Calculated properties

NaCl-type BaTe (-1.5% strain applied along the [111] axis) was studied in GGA-PBEsol, where its volume equals 42 Å³/atom. In the lab, unstrained BaTe (Fm-3m) shows a volume of 42.62 Å³/atom (diffraction).
Within GGA-PBE, InGaO3 (Cm) (+1.5% biaxial strain in the (100) plane) is found to have a maximum first-shell bond length around gallium of 2.148 Å and a strain perpendicular to the (100) plane of -2.397 %.
Within PBE0@PBE, ordered In$_{0.75}$Ga$_{0.25}$Se$_{0.5}$S$_{0.5}$ (P3m1, No. 156) is found to have a calculated lowest direct band-gap energy E$_{dir}$ of 1.717 eV.
Mo2S3Te (Imm2) (+1.6% uniaxial strain along [100]) was studied in PET-MAD-S 1.6+D3(BJ) (machine-learned potential), where its elastic strain energy equals 2.613 meV atom⁻¹ and its uniaxial tensile stress (negative in compression) equals 2.597 GPa.
CaCO$_3$ (Pnma, No. 62) (-0.8% biaxial strain parallel to (001)) was studied in r²SCAN, where its maximum first-shell bond length around carbon equals 1.294 Å and its strain perpendicular to the (001) plane equals 1.273 %.
ordered W$_{0.5}$Mo$_{0.5}$S$_{1.5}$Se$_{0.5}$ (P3m1, No. 156) (-1.5% biaxial strain parallel to (0001)) was studied in PBE+D3(BJ), where its a equals 3.134 Å, its unit-cell edge length c equals 12.31 Å, its ρ$_{calc}$ equals 7.218 g/cc, its mean distance to the closest neighbouring atom equals 2.417 Å, its min. S–1NN distance equals 2.396 Å and its maximum first-shell bond length around sulfur equals 2.397 Å.
CrBa$_2$SbO$_6$ (Fm$\bar{3}$m, No. 225) was studied in PBE+U, where its volume equals 14 Å³/atom.
AgInCl4 (C2/m) (+1.5% biaxial strain in the (100) plane) was studied in LDA (remark: without LO-TO splitting), where its highest-frequency Γ mode without LO–TO splitting equals 289 cm⁻¹.